DFT results

r²SCAN gives Ga8O5(BO4)(BO3)3 (space group Cm) a formation energy of -2.23 eV per atom. r²SCAN gives rhombohedral La6RhIr2Au (space group R3) a nearest neighbours (La–Ir) of 2.88 Å, a nearest neighbours (La–Rh) of 2.90 Å and a nearest neighbours (La–Au) of 3.08 Å. r²SCAN gives monoclinic Mg2Ag3Au4 (space group C2/m) a mean Bader basin volume (Mg) of 5.8 Å³, a mean Bader basin volume (Ag) of 18.1 Å³ and a mean Bader basin volume (Au) of 22.5 Å³. r²SCAN predicts that rhombohedral Ca3Pt7Si2 (space group R-3m) has a unscreened plasma energy of free electrons of 4.56 eV, a least unscreened plasma energy over polarisations of 3.48 eV, a plasmonic quality −ε1/ε2 at 633 nm of 0.50, a sunlight absorbed by an opaque piece of 36 %, a daylight through a 10 nm film of 33 % and a width of hyperbolic range of 0.00 eV. r²SCAN predicts that triclinic NiPt (space group P-1) has a magnetisation of 0.55 T and a spin polarisation at Fermi level of -58 %. When Ni0.5Pt0.5 (alloy, Fm-3m) is measured, the saturation moment per atom is 0.22 μB (average moment per atom). r²SCAN predicts that Zr6As2N (space group C2/m) has a volume of 18.6 Å³ per atom. r²SCAN predicts that hexagonal ScNbRh6 (space group P-6m2) has an interband ε2 (0.5 eV) of 66, an interband ε2 (0.75 eV) of 56, an interband ε2 (1 eV) of 39, an interband ε2 (1.25 eV) of 37, an interband ε2 (1.5 eV) of 33 and an interband ε2 (2 eV) of 34. r2SCAN+U shifted to the HSE06 gap predicts that NiFePa2O8 (space group I-4) has a refractive index at 589 nm (across c) of 2.58 and a refractive index at 589 nm (along c) of 2.50. HSE gives tetragonal ErW(CN)8·4H2O (space group P4/nmm) (remark: 4f moments left out) a sizes of the largest moments within atomic spheres (W) of 0.40 μB. r2SCAN+rVV10 gives monoclinic CaSn3Se4 (space group Pm) a bulk over shear modulus of 1.88, a longitudinal sound speed of 3.50 km/s, a transverse sound speed of 1.96 km/s, a mean sound speed of 2.18 km/s, a Debye temperature of 216 K and a minimum lattice thermal conductivity of 0.46 W/(m K). r²SCAN gives monoclinic Rb2CN2 (space group C2/m) a hole mass (along b) of 1.1 m_e and a hole mass (at 12° from the normal to the ab plane) of 11 m_e. r2SCAN+rVV10 predicts that rhombohedral C21H15BiO6 (space group R3) has a calculated least direct gap with spin-orbit coupling of 3.58 eV. r2SCAN+rVV10 predicts that trigonal La3PS2 (space group P-3m1) has a resistivity times mean free path along worst axis of 18.2 ×10⁻¹⁶ Ω m². r²SCAN predicts that orthorhombic ZrCoCu (space group Cmcm) has a mean Bader basin volume (Zr) of 14.0 Å³, a mean Bader basin volume (Co) of 15.7 Å³ and a mean Bader basin volume (Cu) of 13.8 Å³. r²SCAN predicts that NiPtCu (space group I4mm) has a permittivity at 633 nm (ε1) of -13 and a permittivity at 633 nm (ε2) of 23. r2SCAN+U gives tetragonal MgIn2CrF6 (space group I4/mmm) an electrons per atom (filled shells, F 2p) of 5.7 and a band centre from the valence band top (filled shells, F 2p) of -5.98 eV. r²SCAN gives Na3(NH)(NH2) (space group Pm) a calculated band gap of 0.81 eV. r2SCAN+rVV10 predicts that CsPH2Cl8 (space group P-1) has a formation energy of -1.01 eV per atom. r2SCAN+U gives rhombohedral MoF3 (space group R-3c) a bulk modulus of 26 GPa. r²SCAN gives tetragonal Sr2ScPd3Sb4 (space group P-4m2) a states at the Fermi level of 0.49 per eV per atom. r²SCAN gives hexagonal Ti4AuZnC2 (space group P-6m2) a nearest neighbours (Ti–C) of 2.11 Å, a nearest neighbours (Ti–Zn) of 2.85 Å and a nearest neighbours (Ti–Au) of 2.86 Å. r2SCAN+rVV10 gives monoclinic Tl3NpBr7 (space group Cm) a sizes of spin moments (with spin-orbit coupling, Np) of 2.83 μB and a net spin moment (with spin-orbit coupling) of 2.88 μB per formula unit. r²SCAN gives Ca5Ag4Sn (space group P4/mmm) a mean Bader basin volume (Ca) of 15.1 Å³, a mean Bader basin volume (Ag) of 34.9 Å³ and a mean Bader basin volume (Sn) of 41.4 Å³. r²SCAN gives rhombohedral Sc4Pd3Au (space group R-3m) a reflectance (450 nm) of 21 %, a reflectance (550 nm) of 37 %, a reflectance (633 nm) of 60 % and a reflectance (650 nm) of 62 %.